Calculations on W$_2$Ru$_5$Ni in Amm2 with PBEsol yield a Θ$_D$ (elastic) of 485.9 K. Calculations on Ta$_4$IrZn$_3$ in Pmmm with HSE06 yield a Θ$_D$ (elastic) of 309.9 K. Calculations on CdGa2S2Se2 in P1 with LC-ωPBE yield a Θ$_D$ (elastic) of 265.5 K. With HSE06, we obtain for Ti$_3$MoPb$_2$ in Cmmm a Θ$_D$ (elastic) of 275.4 K. Calculations on NaGaS2 in I-42d with PBEsol yield a Θ$_D$ (elastic) of 232.7 K. With PBEsol, we obtain for Bi2Sb4O8BrCl in I4/mmm (on the lattice of In2Sb4O8BrCl) a Θ$_D$ (elastic) of 346.9 K. With HSE06, we obtain for Ba$_5$Mg in C2/m a Θ$_D$ (elastic) of 118.3 K. With HSE06, we obtain for BaZrO$_3$ in I4/mcm (remark: doubtful: two programs disagree under PBEsol) a Θ$_D$ (elastic) of 533.0 K. Experimentally, BaZrO3 (Pm-3m) has a Debye temperature of 544 K (from elastic constants, ultrasonic pulse echo). Calculations on BaAgZn$_2$ in R$\bar{3}$m with HSE06 yield a Θ$_D$ (elastic) of 167.0 K. Calculations on PbBiAsS5 in P-1 with HSE06 yield a Θ$_D$ (elastic) of 185.3 K. With r2SCAN, we obtain for LaTlS$_2$ in R$\bar{3}$m (on the lattice of LaTlSe2) a Θ$_D$ (elastic) of 188.9 K. Calculations on 3R-CaGe$_2$ with LDA yield a Θ$_D$ (elastic) of 360.5 K. Calculations on KBrI6 in R-3m with PBEsol yield a Θ$_D$ (elastic) of 96.44 K. With PBEsol, we obtain for Zr$_2$CoAs$_2$ in P6$_3$/mmc a Θ$_D$ (elastic) of 396.4 K. With PET-OMAD-S (machine-learned potential), we obtain for WTeO$_6$ in P4/mmm a Θ$_D$ (elastic) of 597.0 K. With PBEsol, we obtain for Ta$_2$Mo$_5$ in C2/m a Θ$_D$ (elastic) of 401.1 K. Calculations on Co$_2$MnAl$_4$ in I4mm with r2SCAN (remark: not the ground state; doubtful) yield a Θ$_D$ (elastic) of 542.9 K. With PBEsol, we obtain for Ta$_2$Mo$_8$AlNi in P$\bar{1}$ a Θ$_D$ (elastic) of 391.9 K. Calculations on TaC in P6$_3$/mmc (started as wurtzite) with PET-MAD-S 1.6 (machine-learned potential) yield a Θ$_D$ (elastic) of 418.4 K. Experimentally, TaC (Fm-3m) has a Debye temperature of 616 K (calorimetric, per gram-atom basis, average or preferred value, low-temperature heat capacity). With SevenNet-0+D3(BJ) (machine-learned potential), we obtain for Mg$_2$Sb$_2$O$_7$ in P$\bar{1}$ (remark: doubtful) a Θ$_D$ (elastic) of 456.6 K. Calculations on SrPbHgO$_2$Cl$_2$ in Cm (on the lattice of BaPbHgO2Cl2) with PBEsol yield a Θ$_D$ (elastic) of 142.1 K. With PET-OMAD-S (machine-learned potential), we obtain for Al$_3$B$_2$As$_5$ in Imm2 a Θ$_D$ (elastic) of 432.3 K. With HSE06, we obtain for Hf$_3$Ga$_3$Al$_2$ in Pmmm a Θ$_D$ (elastic) of 362.1 K. With LDA, we obtain for HfNi$_2$Zn in P4/mmm a Θ$_D$ (elastic) of 320.2 K. With GFN1-xTB (tight binding), we obtain for InB$_4$N$_5$ in I$\bar{4}$ a Θ$_D$ (elastic) of 969.7 K. With PBEsol, we obtain for V3In in P4/mmm a Θ$_D$ (elastic) of 430.8 K. Calculations on KTlBr$_2$ in R$\bar{3}$m with PBEsol yield a Θ$_D$ (elastic) of 129.1 K. With HSE06, we obtain for MnP-type PdSi in Pnma a Θ$_D$ (elastic) of 383.3 K. With PBEsol, we obtain for Zr2Ti2Au in Cmmm a Θ$_D$ (elastic) of 285.7 K. Calculations on TiTaCu$_5$Pt in Pmm2 with r2SCAN yield a Θ$_D$ (elastic) of 280.9 K. Calculations on Zr$_2$CdN in Cmcm (on the lattice of Zr2ZnN) with r2SCAN yield a Θ$_D$ (elastic) of 474.1 K. With r2SCAN, we obtain for Cu$_2$InGaSe$_2$Te$_2$ in C2 a Θ$_D$ (elastic) of 235.6 K.